Computed values

crystal	symmetry	case	method	remark	result	expt.
orthorhombic SiGe	Pmma	-	PET-OMAD-S (machine-learned potential)	without LO-TO splitting	highest optical phonon frequency at Γ 477 1/cm	Si0.5Ge0.5 (diamond-type random alloy, Fd-3m): highest zone-centre phonon = 490 cm⁻¹ (film, 300 K, Raman scattering)
monoclinic zirconium triselenide	P21/m	+1% uniaxial strain along [010]	r2SCAN+D3(BJ)	-	maximum distance from Se to its first-shell neighbors 2.882 Å; average transverse strain -0.229 %	-
1T-molybdenum ditelluride	P-3m1	-	BEEF-vdW	without LO-TO splitting	highest optical phonon frequency at Γ 239 1/cm	MoTe2 (P63/mmc): highest zone-centre phonon = 290 cm⁻¹ (micro-Raman)
PdPt5Cu2	I4/mmm	-	AM05	-	average DOS within approximately ±0.4 eV of the Fermi level 1.255 states/eV per atom	-
cubic BaLaSn2O6	Fm-3m	-	GGA-PBEsol	-	volume per atom 14.4 A^3/atom	-
monoclinic MgCdSi2Sb2P2	C2	-	GGA-PBEsol	-	hole effective mass (harmonic mean over directions) 0.203 mₑ; G_H 26.67 GPa; Hill-averaged Young's modulus 69.46 GPa; highest zone-center phonon frequency of the computed cell 436.0 1/cm; alloy formation enthalpy from the I-4 parent compounds MgCdSi2P4 and MgCdSi2Sb4 47.12 meV atom⁻¹; Poisson's ratio from the Hill-averaged bulk and shear moduli 0.302	-
MoPdGeSi	Pmn21	-	r²SCAN	-	calculated E_gap 0.00 eV	-
orthorhombic Sn3Ge3Si2	Pmm2	-	r²SCAN	-	calculated E_gap 0.00 eV	-